Simulation summary

NiSi$_{2}$ (Fm-3m, #225)
functional: RPBE
density of states within about 0.2 eV of the Fermi level: 0.304 states/eV per atom
mean Fermi velocity: 6.865 10⁵ m/s

Bi$_{2}$FeAlO$_{6}$ (R-3, #148), (0001)-plane biaxial strain: -2%
functional: r2SCAN meta-GGA
theoretical band gap: 1.60 eV

ZrTiTa4Si12 (P2)
functional: RPBE
remark: doubtful: it includes the strain energy of another functional's geometry
formation energy: -0.47 eV per atom

HfTiW$_{2}$Mo$_{2}$ (Imm2, #44)
functional: DFT-LDA
density of states within about 0.2 eV of the Fermi level: 0.490 states/eV per atom

InS (P6$_{3}$/mmc, #194)
functional: PBE+D3(BJ)
volume: 26.1 Å³ per atom
measured: InS (Pnnm): volume 23.29 Å³/atom (diffraction)

NbSTe (P-6m2, #187), same cell size and shape as ReSTe
functional: DFT-LDA
density of states within about 0.2 eV of the Fermi level: 1.096 states/eV per atom

bulk Janus 3R-MoSSe, (0001)-plane biaxial strain: -2%
functional: MACE-MPA-0+D3(BJ) (machine-learned potential)
lowest optical phonon at the zone centre (negative if imaginary): 201.3 cm⁻¹

TaNbSb$_{2}$ (Imm2, #44)
functional: DFT (PBE)
remark: doubtful
shear modulus (Hill average): 50.13 GPa
Young's modulus (Hill average): 133.3 GPa
Poisson's ratio (Hill average): 0.330
longitudinal speed of sound in a polycrystal: 4.434 km/s
transverse speed of sound in a polycrystal: 2.236 km/s
elastic Debye temperature: 268.8 K

CsCl-type RuAl, P = 6 GPa
functional: r2SCAN meta-GGA
theoretical band gap: 0.00 eV
measured: RuAl (Pm-3m) at ambient pressure: band gap 0 eV (metallic, no gap)

Mg2TiMnO6 (P4/mmm)
functional: DFT-LDA
remark: not the ground state; doubtful
density of states within about 0.2 eV of the Fermi level: 0.095 states/eV per atom
spin polarisation near the Fermi level: 69.56 %

α-MgCl$_{2}$ (R-3m, #166), P = 1 GPa
functional: r²SCAN+rVV10
theoretical smallest direct gap: 6.416 eV
measured: MgCl2 (R-3m) at ambient pressure: band gap 9.2 eV

SbB$_{2}$N$_{3}$ (Fmm2, #42)
functional: rev-vdW-DF2
density: 4.542 g/cm³
mean distance to the nearest neighbour: 1.561 Å
lattice constant a: 6.134 Å
lattice constant b: 8.758 Å
lattice constant c: 5.046 Å
mean distance from the Sb site to its 3 nearest neighbours: 2.176 Å